First-principles data

In2AlPAs2 (space group Cm), (010) surface plane, 4.1 Å slab
functional: HSE06
computed minimum direct band gap: 2.522 eV

MgCdAsCl (space group P3m1), (11-20) surface plane, 6.6 Å slab
functional: HSE06
computed minimum direct band gap: 1.471 eV

ZrOS (space group P2_13), (001) surface plane, 8.5 Å slab
functional: PBEsol
computed minimum direct band gap: 2.217 eV

GaAlN2 (space group P3m1), (11-20) surface, 4.8 Å film
functional: LDA
computed minimum direct band gap: 1.491 eV

Sc2O3 (space group C2/m)
functional: r²SCAN
computed minimum direct band gap: 4.504 eV
experimental value: Sc2O3 (bixbyite, Ia-3): band gap = 6.3 eV

ScInAl2N4 (space group P3m1), (11-20) surface plane, 8.3 Å slab
functional: r²SCAN
computed minimum direct band gap: 1.773 eV

2H-GaS, 2D slab, 4-layer slab
functional: r2SCAN+D3(BJ)
computed minimum direct band gap: 2.504 eV
experimental value: bulk GaS (P63/mmc): smallest direct gap = 3.05 eV

α-GeSe
functional: HSE06
computed minimum direct band gap: 1.382 eV
experimental value: smallest direct gap = 1.21 eV (orthorhombic layered, 300 K, photoreflectance)

InGaZnO4 (space group R3m), (11-20) surface plane, 5.0 Å slab
functional: revPBE+D3(BJ)
computed minimum direct band gap: 1.320 eV
experimental value: bulk InGaZnO4 (R-3m): band gap = 3.27 eV (powder, optical gap)

InGaSe2 (space group P6_3mc), 2D slab, 4-layer slab
functional: HSE06@PBE
computed minimum direct band gap: 1.286 eV

lautite (CuAsS), (010) surface plane, 5.6 Å slab
functional: WC
computed minimum direct band gap: 0.897 eV

CsKF2 (space group P4/mmm), (110) surface, 11.7 Å film
functional: RPBE
computed minimum direct band gap: 4.285 eV

2H-SiC, (10-10) surface plane, 10.7 Å layer with hydrogen surface passivation
functional: HSE06@PBE
computed minimum direct band gap: 4.061 eV
experimental value: bulk SiC (3C, F-43m): smallest direct gap = 6.0 eV (298 K)

CaCl2 (space group R-3m), sheet, 3 layers
functional: HSE06@PBE
computed minimum direct band gap: 7.147 eV
experimental value: bulk CaCl2 (Pnnm): band gap = 10.5 eV (single crystal, XPS and quantum yield)

Re3Se4Cl (space group P-1), 2D slab, 2-layer slab
functional: optB88-vdW
computed minimum direct band gap: 1.302 eV

rutile HfO2, (001) surface plane, 6.4 Å slab
functional: HSE06@PBE
computed minimum direct band gap: 5.774 eV
experimental value: bulk HfO2 (phase not stated): smallest direct gap = 5.9 eV

PbSb2O6-type SrSb2O6, (11-20) surface plane, 5.4 Å slab
functional: HSE06
computed minimum direct band gap: 3.856 eV

PbBrI (space group P3m1), 2D slab, 2-layer slab
functional: HSE06@PBE
computed minimum direct band gap: 3.310 eV

SnGeO4 (space group Cmmm)
functional: PBE+D3
computed minimum direct band gap: 0.654 eV

rhombohedral Bi2Se3 (space group R-3m), sheet, 2 layers
functional: PBEsol+D3(BJ)
computed minimum direct band gap: 0.558 eV
experimental value: Bi2Se3 (tetradymite-type, 6 quintuple layers, R-3m): optical gap = 0.5 eV (few layers, film, 6 layers, optical absorption)

zinc-blende ZnS (space group F-43m), (110) surface plane, 3.8 Å slab
functional: HSE06@PBE
computed minimum direct band gap: 3.995 eV
experimental value: bulk ZnS (sphalerite, F-43m): band gap = 3.6 eV

rucklidgeite (PbBi2Te4), 2D slab, 2-layer slab
functional: HSE06
computed minimum direct band gap: 0.957 eV

MgSb2O6 (space group P4_2/mnm), (100) surface plane, 7.1 Å slab
functional: PBE0@PBE
computed minimum direct band gap: 4.270 eV
experimental value: bulk MgSb2O6 (P42/mnm): band gap = 4.05 eV (powder, UV-vis diffuse reflectance)

ZnGeN2 (space group P21/c), (010) surface, 9.6 Å film
functional: PBEsol
computed minimum direct band gap: 1.527 eV
experimental value: bulk ZnGeN2 (Pna21): band gap = 3.2 eV

CsCl (space group Pm-3m), (110) surface plane, 8.4 Å slab
functional: PBE+D4
computed minimum direct band gap: 4.172 eV
experimental value: bulk CsCl (Pm-3m): band gap = 8.3 eV

GaAl2P2N (space group Imm2)
functional: LDA
computed minimum direct band gap: 0.764 eV

wurtzite CdSe, (11-20) surface plane, 6.4 Å slab
functional: HSE06@PBE
computed minimum direct band gap: 2.522 eV
experimental value: bulk CdSe (P63mc): band gap = 1.8 eV (0 K)

Ruddlesden–Popper LiLaTiO4, (100) surface plane, 9.4 Å slab
functional: HSE06+D3(BJ)-ATM
computed minimum direct band gap: 3.886 eV

InBr (space group Cmcm), (010) surface, 18.1 Å film
functional: HSE06
computed minimum direct band gap: 1.885 eV
experimental value: bulk InBr (Cmcm): smallest direct gap = 2.33 eV (2 K, polarised reflection)

ScGaO3 (space group C2/m), (100) surface, 6.3 Å film
functional: PBEsol
computed minimum direct band gap: 3.540 eV

AlGa2B3N6 (space group Cm), (010) surface plane, 12.9 Å slab
functional: HSE03
remark: doubtful: the cells may differ in a second way, such as a distortion that only some of them made, so their differences needn't come from the stated change
computed minimum direct band gap: 2.746 eV

γ-ZnCl2
functional: r2SCAN+D3(BJ)
computed minimum direct band gap: 4.412 eV